DFT results

We ran PBE on the (100) surface of Ca3GaAl2Sb in Imm2 (10.8 Å film) and found that its surface energy is 0.7 J/m2. We ran PBEsol on MgMnN2 in I-42d, No. 122 (remark: doubtful) and found that its lattice constant a is 4.510 Å and its lattice constant c is 8.653 Å. When a (11-20) slab of ZnHgSeTe in R3m, No. 160 (t_film = 6.4 Å) is calculated with HSE06, the calculated smallest direct gap is 1.942 eV. We ran PBE+D4 on a (100) slab of CsAg3S2 in C2/m, No. 12 (t_film = 7.3 Å) and found that its electron affinity is 3.1 eV. We ran PBEsol on the (11-20) surface of ScInGaN3 in P3m1 (9.5 Å film) and found that its electron affinity is 4.5 eV. We ran HSE06@PBE on the (110) surface of AlTaO4 in I41md (6.9 Å film) and found that its ionization energy is 9.2 eV. We ran vdW-DF2 on a (100) slab of WGeSi in Cmmm, No. 65 (t_film = 9.3 Å) (remark: doubtful: it includes the strain energy of another functional's geometry) and found that its surface energy is 1.3 J/m2. When the (100) surface of Ni2GeSi in P21 (13.7 Å film) is calculated with LDA, the density of states within about 0.2 eV of the Fermi level is 0.409 states/eV per atom. We ran PBE on an Ag dopant on a Pt site in FePtNi6 in P4/mmm, No. 123 (1/4 substitution) and found that its substitution energy is 0.9 eV. We ran PBE on KAs4O6Cl in P6/mmm and found that its calculated widest gap near the Fermi level is 3.053 eV and its calculated gap between filled and empty levels is 3.053 eV. When a neutral Mo vacancy in a sheet of MoS2 (36-atom cell) is calculated with HSE06, the electron affinity is 5.5 eV. When Nb3Au in Pm-3n, No. 223 is calculated with r2SCAN+rVV10, the density of states within about 0.4 eV of the Fermi level is 1.143 states/eV per atom, the shear modulus (Hill average) is 68.79 GPa, the Young's modulus (Hill average) is 185.0 GPa, the elastic constant C11 is 371.4 GPa, the elastic constant C12 is 112.5 GPa and the elastic constant C44 is 43.77 GPa. We ran LDA on RuIrCo3 in Cm, No. 8 and found that its density of states within about 0.4 eV of the Fermi level is 1.522 states/eV per atom, its spin polarisation near the Fermi level is -1.54 % and its largest spin moment on one atom is 0.530 μB. When a (100) slab of Cu3Ti-type Cu3Sn (t_film = 6.4 Å) is calculated with PBE, the work function is 4.4 eV. We ran PBE on a neutral Li interstitial in GeSi2O6 in C2, No. 5 (36-atom supercell, elemental reference states) and found that its formation energy is -0.1 eV. We ran LDA on the (001) surface of InGaAlN3 in P21 (14.6 Å film) and found that its surface energy is 2.2 J/m2. When a nanosheet of Ta4SeS in P4mm, No. 99 (1 ML) is calculated with PBE+D3(BJ) (remark: doubtful), the work function is 3.6 eV. When B-Nb2O5 is calculated with r²SCAN, the calculated widest gap near the Fermi level is 2.989 eV and the calculated gap between filled and empty levels is 2.989 eV. In experiments on Nb2O5 (phase not stated), the band gap is 3.4 eV (n-type). We ran LDA on Cd3S2Se in Imm2, No. 44 and found that its calculated band gap is 0.6 eV. We ran PBEsol on a Hg dopant on an In site in Hf2InC MAX phase (1/8 substitution) and found that its lattice constant a is 3.283 Å, its lattice constant c is 14.71 Å, its mean distance from the doped site to its 12 nearest neighbours is 3.191 Å and its change in volume per atom is -0.138 %. When a (010) slab of orthorhombic MgSiN2 in Pna2_1, No. 33 (t_film = 9.7 Å) is calculated with PBE, the ionization energy is 5.5 eV. We ran PBEsol+D3(BJ) on a (110) slab of β-HgS in F-43m, No. 216 (t_film = 16.6 Å) and found that its ionization energy is 5.6 eV. When HgS (phase not stated) is measured, the ionisation energy is 5.9 eV (photoelectric threshold). We ran AM05 on 2H-BaMnO3 in P6_3/mmc, No. 194 and found that its largest spin moment on one atom is 2.590 μB. Measurements on BaMnO3 (P63/mmc) find an ordered moment of 1.31 μB (for Mn, 1.7 K, neutron powder diffraction). When Li2CaNb2O7 in Cmcm, No. 63 is calculated with r2SCAN+rVV10, the mean electron effective mass is 0.53 m_e.